Simulation summary

Q: What does r2SCAN give for Y<sub>4</sub>AuCSb (space group No. 63)?
A: The volume is 24.9 Å³ per atom.

Task: estimate the r2SCAN result for Pt<sub>3</sub>Zn (space group No. 12).
Answer: volume 14.8 Å³ per atom
As measured, Pt3Zn (Pm-3m) has a volume of 14.75 Å³/atom (diffraction).

Q: What does r2SCAN give for Hf<sub>3</sub>MnIr<sub>2</sub> (space group No. 65)?
A: The volume is 16.8 Å³ per atom.

Task: estimate the r²SCAN+U result for CaFeCmO<sub>4</sub> (space group No. 36).
Answer: volume 12.8 Å³ per atom

Task: estimate the r2SCAN result for PbPuRuO6 (space group P-31c).
Answer: volume 15.0 Å³ per atom

Q: What does r2SCAN give for Cu2CoSe4 (space group C2/m)?
A: The volume is 17.0 Å³ per atom.

Q: What does r2SCAN give for Ni<sub>6</sub>Ir<sub>2</sub>Ge (space group No. 2)?
A: The volume is 11.8 Å³ per atom.

Q: What does r²SCAN+rVV10 give for Ba<sub>8</sub>Pd<sub>3</sub>Pt (space group No. 166)?
A: The volume is 44.5 Å³ per atom.

Q: What does r2SCAN give for Ba3WN4 (space group Pbca)?
A: The volume is 21.7 Å³ per atom.

Q: What does r²SCAN+rVV10 give for C<sub>5</sub>H<sub>2</sub>F<sub>4</sub>N<sub>2</sub> (space group No. 14)?
A: The volume is 10.5 Å³ per atom.
In experiments on C5H2F4N2 (P21/c), the volume is 11.61 Å³/atom (296 K, diffraction).

Task: estimate the r2SCAN result for Li<sub>4</sub>ZnSeO<sub>6</sub> (space group No. 5).
Answer: volume 8.7 Å³ per atom

Task: estimate the r2SCAN result for HfRuIrIn (space group No. 216).
Answer: volume 16.6 Å³ per atom